First-principles data

HfSSe (No. 186), uniaxial [1-100] strain of +1.5%; DD-RSH-CAM; calculated min. direct gap 2.244 eV
LaPS (No. 62), uniaxial [100] strain of +1.5%; DFT (r2SCAN); calculated min. direct gap 0.794 eV
Cs2NaCoC6N6 (No. 225), +2.4% (001) biaxial strain; hybrid DFT (HSE06); calculated min. direct gap 6.784 eV; strain energy per atom 3.451 meV atom⁻¹; half-trace of the in-plane stress tensor (compression negative) 1.058 GPa
BaHfSb2O8 (No. 12); hybrid DFT (HSE06); calculated min. direct gap 4.397 eV
Y4Bi2Se9 (No. 2), at the lattice parameters of Bi2Sb4Se9; HSE06+D3(BJ); calculated min. direct gap 2.338 eV; hole effective mass (harmonic mean over directions) 1.093 m_e
C18H14O2Se2 (No. 2); evGW0@r²SCAN; calculated min. direct gap 2.468 eV
Ba3Sc2Cu2O5S2 (No. 139), +1% (110) biaxial strain; vdW-DF3-opt2; calculated min. direct gap 1.679 eV; vs experiment: unstrained Ba3Sc2Cu2O5S2 (I4/mmm): band gap 3.27 eV (powder, diffuse reflectance)
NiAs-type BaO (P63/mmc); DD-PBE0; calculated min. direct gap 4.317 eV; vs experiment: BaO (NaCl type, Fm-3m): smallest direct gap 3.98 eV (single crystal, 2 K, direct gap at X point)